Computed values

O₄TaV in Cmmm, +0.8% (001) biaxial strain | GGA-PBE | calculated band gap 0.00 eV
Si₄TaVZr₂ in Pmmm, at 2.5 GPa | GGA-PBEsol | volume 15.4 Å³ per atom
GeTe, sheet, +1% biaxial strain in its plane | HSE06@PBE | ionization potential 4.53 eV
C₃Nb₃SiTa in P3m1 | MACE-MPA-0 (machine-learned potential) | shear modulus (Hill average) 124.7 GPa | Young's modulus (Hill average) 322.4 GPa | elastic constant C11 424.7 GPa | elastic constant C12 176.4 GPa | elastic constant C13 199.4 GPa | elastic constant C33 334.8 GPa
CoFe in R3̄m, at 7.5 GPa | PBE+D2 (remark: doubtful: it includes the strain energy of another functional's geometry) | enthalpy relative to the CsCl type structure 92.17 meV/atom
CoNiRu₂Si₈ in R3m, at 12 GPa | r²SCAN | density of states within about 0.4 eV of the Fermi level 0.300 states/eV per atom
Cs₂CuF₁₂Mn₃ in R3̄m | r²SCAN | largest spin moment on one atom 4.030 μB
ordered InGa₀.₅Al₀.₅O₃ in P6̄m2, +0.5% (0001) biaxial strain | HSE06@PBE | calculated smallest direct gap 3.724 eV
CuAu-ordered Ga₀.₅Al₀.₅N in P4̄m2, +1.5% (110) biaxial strain | GGA-PBEsol | volume 11.1 Å³ per atom
V4C3Si in P63/mmc | PET-MAD-S 1.6 (machine-learned potential) | volume 10.1 Å³ per atom
rutile O₂Ti | LDA+U | shear modulus (Hill average) 110.7 GPa | Young's modulus (Hill average) 288.5 GPa | elastic constant C11 295.1 GPa | elastic constant C12 225.6 GPa | elastic constant C13 171.5 GPa [measured: shear modulus 111 GPa (rutile), Young's modulus 293 GPa (rutile, isotropic average), C11 271.43 GPa (rutile, single crystal, 298 K), C12 176 GPa (rutile, single crystal, 293 K), C13 148 GPa (rutile)]
O₃Sc₂ in R3̄c, -3% strain applied along the [11̄00] axis | PET-OMat-S (machine-learned potential) | volume 11.8 Å³ per atom [measured: unstrained O3Sc2 (Ia-3): volume 11.80 Å³/atom (diffraction)]
O₃SnZn in C2/m | r²SCAN | shear modulus (Hill average) 50.78 GPa | Young's modulus (Hill average) 135.8 GPa | Poisson's ratio (Hill average) 0.337 | longitudinal speed of sound in a polycrystal 5.721 km/s | transverse speed of sound in a polycrystal 2.835 km/s
Ag₂C₄N₄S₄Zn in C2/c, +0.75% strain applied along the [100] axis | GGA-PBEsol | energy relative to the unstrained cell 0.098 meV/atom | uniaxial stress, positive in tension 0.211 GPa
ordered Ta₀.₅Nb₀.₅As₀.₃₇₅P₀.₆₂₅ in Pm, -0.8% strain applied along the [100] axis | GGA-PBE | longest distance from Ta to its first shell of neighbours 2.631 Å | mean transverse strain 0.264 %
PtS₄Sn in P3m1 | PBE+rVV10L | energy of formation -0.44 eV per atom
MoRu in P6̄m2, at 5 GPa | PET-OMat-S (machine-learned potential) | volume 14.5 Å³ per atom
HfO₅W in I4mm | r²SCAN+rVV10 | mean electron mass 0.48 electron masses
Ba2OsCdC6 in Fm-3m | GGA-PBEsol | energy of formation 1.71 eV per atom
Ca₂FeNbO₆ in P2₁/m | PBE+U | largest spin moment on one atom 4.270 μB
ordered PtGe₀.₅Si₀.₅ in Pm, at 6 GPa | GGA-PBE | calculated band gap 0.00 eV
ordered In₀.₅Al₀.₅N in Pmn2₁, -1.5% (001) biaxial strain | GGA-PBE | calculated band gap 0.98 eV [measured: In0.5Al0.5N (alloy, wurtzite, P63mc): optical gap 2.56 eV (film, sputtered on sapphire, degenerate n-type 10^20-10^21 cm-3, Burstein-Moss shifted)]
corundum-type Mg₄O₉Ta₂ in P3̄c1, +1.2% (112̄0) biaxial strain | r²SCAN | lattice constant a 5.187 Å | lattice constant c 14.19 Å | density 6.119 g/cm³ | mean distance to the nearest neighbour 1.968 Å | shortest distance from Ta to its first shell of neighbours 1.904 Å | longest distance from Ta to its first shell of neighbours 2.135 Å [measured: unstrained Mg4O9Ta2 (Nb2Mn4O9 type, P-3c1): a = 5.17, c = 14.143 Å]
HfTi3Se6S2, sheet, on the lattice of HfSn3Se6S2 | GGA-PBE | electron affinity 5.43 eV
ordered K₀.₅Li₀.₅TaO₃ in R3 | mBJ | mean electron mass 0.80 electron masses
ordered PtIn₁.₅Ga₀.₅ in P4̄m2, at 1.5 GPa | GGA-PBEsol | volume 20.3 Å³ per atom
AlInO₃ in R3c, uniaxial strain ∥ [11̄00]: +2%, transverse dimensions constant | HSE06@PBE | calculated band gap 3.93 eV
ordered Hf₀.₅Zr₀.₂₅Ti₀.₂₅N in Cm, -1.6% (001) biaxial strain | GGA-PBE | longest distance from Zr to its first shell of neighbours 2.342 Å | strain normal to the (001) plane 1.130 %
wurtzite CdS | GGA-PBE (remark: without LO-TO splitting) | top optical phonon 280 cm⁻¹ [measured: CdS (F-43m): highest zone-centre phonon 246 cm⁻¹ (film, 4.1 nm, 100 K, in situ resonant Raman)]
γ-HTi in P4₂/mmc, +2.4% (001) biaxial strain | WC | volume 9.9 Å³ per atom
O₉Pb₂SrTi₃ in Amm2, using the Ba₂SrTi₃O₉ cell parameters | PBEsol+U | mean electron mass 0.86 electron masses
Ba₂F₃Hf₂N₃ in P4̄m2 | HSE06@PBE | calculated smallest direct gap 3.565 eV